crystal & space group & system & method & remark & result & measured \\
\hline
indium aluminum arsenide In$_2$AlAs$_3$ & P-3m1, No. 164 & - & DFT (PBEsol) & without LO-TO splitting & highest zone-center phonon frequency 228 cm-1 & - \\
cadmium(II) chloride & R-3m, No. 166 & +0.8% uniaxial strain parallel to [11-20] & HSE06@PBE & - & calculated band gap 4.69 eV & unstrained CdCl2 (R-3m): band gap = 6.4 eV (single crystal, near-normal-incidence reflectance) \\
NiSi$_3$P$_4$ & I-42m, No. 121 & biaxial ε$_∥$ = +2%, (001) plane & DFT (PBEsol) & - & calculated band gap 0.17 eV & - \\
B1 hafnium monocarbide & - & applied [001]–[110] shear of +3% & DFT (PBEsol) & - & lowest optical phonon at the zone centre (negative if imaginary) 439.2 cm⁻¹; electron-phonon coupling constant λ 0.178; electrons' mean free path at 300 K 23.77 nm & - \\
zinc-blende ZnS & F-43m & at 6 GPa & AM05 & - & volume 18.0 Å³/atom & ZnS (F-43m) at ambient pressure: volume = 19.78 Å³/atom (diffraction) \\
rock-salt PbTe & Fm-3m & at 1 GPa & DFT (PBEsol) & - & Poisson's ratio (Hill average) 0.258; longitudinal speed of sound in a polycrystal 3.212 km/s; transverse speed of sound in a polycrystal 1.835 km/s; elastic Debye temperature 189.8 K & PbTe (Fm-3m) at ambient pressure: transverse speed of sound = 1610 m/s (300 K, ultrasonic pulse-echo); PbTe (NaCl type, Fm-3m) at ambient pressure: longitudinal speed of sound = 2900 m/s; PbTe (cubic, Fm-3m) at ambient pressure: Poisson's ratio = 0.27 (polycrystal, 293 K, isotropic average from single-crystal data), Debye temperature = 125 K (single crystal) \\
Ga$_3$As$_2$Sb & I-4m2, No. 119 & - & r²SCAN+D3(BJ) & - & calculated band gap 0.60 eV & - \\
tetragonal lanthanum dicarbide & I4/mmm, No. 139 & +2% (001) biaxial strain, out-of-plane dimension fixed & DFT (PBEsol) & - & resistivity times mean free path, ρλ (in the basal plane) 14.76 10⁻¹⁶ Ω m²; resistivity times mean free path, ρλ (along c) 9.429 10⁻¹⁶ Ω m²; energy relative to the unstrained cell 8.995 meV/atom; mean in-plane stress, positive in tension 4.131 GPa & - \\